With rev-vdW-DF2, we obtain for TiSnTe4 in P3m1 a cell volume per atom of 31.0 Å^3/atom.
With PBE, we obtain for HfSiO4 in F-43m (-0.8% biaxial strain in the (001) plane) a cell volume per atom of 23.3 Å^3/atom. Experiment gives unstrained HfSiO4 (I41/amd) a volume of 10.73 Å³/atom (diffraction).
With PBEsol, we obtain for Ta2GeC in P-4m2 a cell volume per atom of 18.5 Å^3/atom.
Calculations on Si3GeSn2 in Imm2 (-2% equibiaxial strain in (001)) with MACE-MPA-0 (machine-learned potential) yield a cell volume per atom of 24.8 Å^3/atom.
Calculations on Sc2InAlO6 in R3 with MACE-MPA-0 (machine-learned potential) yield a cell volume per atom of 11.4 Å^3/atom.
Calculations on ordered AlAs0.5Sb0.5 in R3m (-1.5% equibiaxial strain in (0001)) with PBE+D3 yield a cell volume per atom of 25.9 Å^3/atom.
Calculations on SrAuSi3 in I4mm with PBE yield a cell volume per atom of 19.7 Å^3/atom.
Calculations on Bi8Te9 in R-3m (under uniaxial strain of +0.75% in the [11-20] direction) with PET-MAD-S 1.6+D3(BJ) (machine-learned potential) yield a cell volume per atom of 34.9 Å^3/atom. Measurements on unstrained Bi8Te9 (R-3m) find a volume of 34.02 Å³/atom (diffraction).
With MACE-MPA-0 (machine-learned potential), we obtain for HoCoCd2Ga3 in P-4m2 (+3% equibiaxial strain in (001)) a cell volume per atom of 20.1 Å^3/atom.
With PBE, we obtain for delta-NbN a cell volume per atom of 10.9 Å^3/atom. Experimentally, NbN (Fm-3m) has a volume of 10.57 Å³/atom (diffraction).
Calculations on MgSnN2 in P3m1 with MACE-MPA-0 (machine-learned potential) yield a cell volume per atom of 14.5 Å^3/atom.
With optB88-vdW, we obtain for TaWRu3Co3 in P4mm (+1.5% biaxial strain in the (001) plane) a cell volume per atom of 13.4 Å^3/atom.
Calculations on TaGeSi in P4mm with LDA yield a cell volume per atom of 14.9 Å^3/atom.
With EAM (force field), we obtain for PtAu in R-3m (+0.8% equibiaxial strain in (0001)) a cell volume per atom of 17.2 Å^3/atom.
Calculations on Ti3MoSi2C6 in C2 (-1% equibiaxial strain in (001)) with PBEsol yield a cell volume per atom of 11.9 Å^3/atom.
Calculations on CuFeCr4S8 in F-43m with PBE (remark: not the ground state) yield a cell volume per atom of 17.4 Å^3/atom. In the lab, it shows a volume of 17.36 Å³/atom (diffraction).